First-principles data

Calculations on Te-site Sb in orthorhombic ordered W$_{0.75}$Mo$_{0.25}$Se$_{1.5}$Te$_{0.5}$ [Pmm2, No. 25] (1 of 4 replaced) with DFT (PBE) (remark: doubtful: the moment doesn't fit the electron count, so bands are partly filled on this k-mesh) yield a cell spin magnetic moment of 0.631 μ_B and a maximum site-projected spin moment of 0.111 μ_B.

With DFT (PBEsol), we obtain for the (100) surface of CaSrO4 [I422] (12.1 Å film) an ionisation energy of 3.7 eV.

Calculations on a neutral I monovacancy in hexagonal La$_2$Ir$_2$I [P6$_3$/mmc, No. 194] (30-site supercell, all Δμ = 0 relative to the elemental phases) with optB88-vdW (remark: doubtful: it includes the strain energy of another functional's geometry) yield a defect formation energy of 4.2 eV.

With r²SCAN+D4, we obtain for the (11-20) surface of Ga2NP [P3m1] (5.3 Å film) a surface energy of 0.9 J m⁻².

Calculations on hexagonal AgC [P6$_3$/mmc, No. 194] with DFT (PBEsol) yield a D(E) averaged from about 0.4 eV below to about 0.4 eV above E$_F$ of 0.309 states/eV per atom.

Measurements on bulk SnO2 (P42/mnm) find a band gap of 3.6 eV (300 K, optical). Calculations on the tetragonal tin dioxide (100) surface [P4$_2$/nmc, No. 137] (14.4 Å thin film) with DFT (PBE) yield a calculated direct gap E$_g$,dir of 0.558 eV.

With HSE06@PBE, we obtain for the orthorhombic In$_2$AlN$_3$ (010) surface [Imm2, No. 44] (5.1 Å thin film) an ionisation energy of 5.5 eV.

Calculations on a 2D form of monoclinic W$_2$MoS$_6$ [Cm, No. 8] (1-layer) with DFT (PBE) (remark: doubtful: it includes the strain energy of another functional's geometry) yield a formation enthalpy of -0.9 eV per atom.

Calculations on the trigonal ordered MgS$_{0.5}$Se$_{0.5}$ (11-20) surface [P3m1, No. 156] (4.1 Å thin film) with DFT (PBE) yield an ionisation energy of 6.5 eV.

Calculations on Hf-site Y in tetragonal ordered Hf$_{0.5}$Zr$_{0.5}$O$_2$ [P-4m2, No. 115] (1 of 4 replaced) with DFT (PBE) yield a calculated largest gap near E$_F$ of 4.216 eV and a calculated HOMO-LUMO energy gap ΔE$_{HL}$ of 0.000 eV.

In experiments on undoped GaP (zincblende, F-43m), the band gap is 2.25 eV (300 K). With RPBE, we obtain for Ga-site Fe in gallium phosphide (1 of 16 replaced) (remark: doubtful: the moment doesn't fit the electron count, so bands are partly filled on this k-mesh) a calculated largest gap near E$_F$ of 0.588 eV and a calculated HOMO-LUMO energy gap ΔE$_{HL}$ of 0.000 eV.

Measurements on GaN (P63mc) find a band gap of 3.5 eV (hexagonal, 0 K). With DFT (PBE), we obtain for gallium nitride a calculated largest gap near E$_F$ of 1.740 eV and a calculated HOMO-LUMO energy gap ΔE$_{HL}$ of 1.740 eV.